Calculated properties

With GGA-PBE, we obtain for the Zr₂CN (110) surface [No. 123] (film thickness 9.3 Å) an electronic DOS in a window of about ±0.2 eV centered on the Fermi energy of 0.206 states/eV per atom.
Calculations on a freestanding sheet of W₂S₃Te [No. 31] (1-layer) with PBE+D3(BJ) yield a theoretical minimum direct energy gap of 1.626 eV.
With GGA-PBEsol, we obtain for a substitutional Sb impurity at the Co site (Sb_Co) in stannite copper cobalt tin sulfide (on 1 of 4 sublattice sites) a substitution energy E_sub of 1.50 eV.
Calculations on the neutral As vacancy (V_As) (site 2 of 6) in Al₃GaB₂As₆ [No. 8] (36-atom simulation cell, with respect to the elemental phases) with GGA-PBE yield a formation energy of 2.63 eV.
Calculations on a (001) slab of open-framework silicon (Si24) [No. 63] (H-capped slab of thickness 6.4 Å) with AM05 yield a conduction band minimum below the vacuum level of 3.72 eV.
Calculations on As substituting for Si in SiGe7 [P3m1] (1 in 4) with GGA-PBEsol yield an a-axis length of 4.016 Å, a c lattice constant of 13.06 Å, an average bond length at the dopant site (4 nearest neighbors) of 2.523 Å and a volumetric strain based on volume per atom of 1.207 %.
Calculations on a substitutional S impurity at the N site (S_N) in zinc-blende manganese mononitride (on 1 of 16 sublattice sites) with MACE-MPA-0 (machine-learned potential) yield a substitution energy E_sub of 0.18 eV.
Calculations on the ferroelectric orthorhombic hafnium oxide (100) surface (film thickness 7.8 Å) with GGA-PBEsol yield a valence band maximum below the vacuum level of 7.24 eV.
Calculations on MoNbTiSi₆ [No. 3] with r²SCAN yield an a-axis length of 4.709 Å, a lattice parameter b of 6.504 Å and a c lattice constant of 4.718 Å.
In the lab, Ga2PAs (alloy, F-43m) shows a band gap of 2.0 eV (300 K). With HSE06@PBE, we obtain for CuPt-ordered Ga2PAs [R3m] a theoretical bandgap energy of 1.80 eV.
Calculations on the neutral B vacancy (V_B) in Ir₃LaB₂ [No. 191] (36-site supercell) with r²SCAN yield an electronic DOS in a window of about ±0.4 eV centered on the Fermi energy of 0.369 states/eV per atom.
With GGA-PBEsol, we obtain for the FeTi (110) surface [No. 221] (film thickness 6.2 Å) (remark: doubtful) a mean nearest-neighbor separation of 2.472 Å, an extent of the slab's atomic coordinates along the surface normal of 4.143 Å and a shortest nearest-neighbor distance of 2.415 Å.
Calculations on the TiCs₂PCl (112̄0) surface [No. 187] (film thickness 6.4 Å) with r²SCAN (remark: doubtful: it includes the strain energy of another functional's geometry) yield an E_surf of 0.17 J m-2.
Calculations on Ge substituting for Ga in In2GaTe2Se [P3m1] (1 in 4) with r²SCAN yield a substitution energy E_sub of 0.53 eV.
Calculations on the neutral Si vacancy (V_Si) in beta-silicon nitride (28-site supercell) with PBE+D3(BJ) yield a total spin moment per cell of 4 Bohr magnetons and a largest single-site spin moment (m_max) of 0.995 Bohr magnetons.
With RPBE, we obtain for the rutile-type iridium oxide (110) surface (film thickness 12.8 Å) (remark: doubtful: it includes the strain energy of another functional's geometry) an E_surf of 1.27 J m-2.
With GGA-PBE, we obtain for Mn substituting for Fe in rhombohedral BiFeO3 [R3c] (1 in 6) an a-axis length of 5.606 Å, a c lattice constant of 13.99 Å, an average bond length at the dopant site (6 nearest neighbors) of 2.005 Å and a volumetric strain based on volume per atom of -0.258 %.
Calculations on a substitutional In impurity at the Cd site (In_Cd) in HgCdSeTe [No. 156] (on 1 of 9 sublattice sites) with GGA-PBE yield a substitution energy E_sub of 0.22 eV.
With PET-OMAD-S (machine-learned potential), we obtain for the (11-20) surface of NaSbTe2 [P3m1] (13.0 Å film) (remark: doubtful: the cells may differ in a second way, such as a distortion that only some of them made, so their differences needn't come from the stated change) an E_surf of 0.08 J m-2.
Calculations on the CuPt-ordered AlGaAs₂ (112̄0) surface [No. 160] (film thickness 6.0 Å) with HSE06@PBE yield a valence band maximum below the vacuum level of 5.54 eV.
With LDA, we obtain for the PbMgLi₂ (0001) surface [No. 194] (film thickness 17.3 Å) a theoretical bandgap energy of 0.00 eV.
Calculations on Hf2ZrMoPb2 [Immm] with GGA-PBEsol yield a lowest optical phonon frequency at Γ (imaginary shown as negative) of 38.07 cm^-1.
With rVV10, we obtain for a freestanding sheet of MoSeTe [No. 31] (4-layer stack) a theoretical bandgap energy of 0.00 eV.
With GGA-PBE, we obtain for the AlInPAs (112̄0) surface [No. 160] (film thickness 6.2 Å) a mean nearest-neighbor separation of 2.452 Å, an extent of the slab's atomic coordinates along the surface normal of 4.885 Å and a shortest nearest-neighbor distance of 2.361 Å.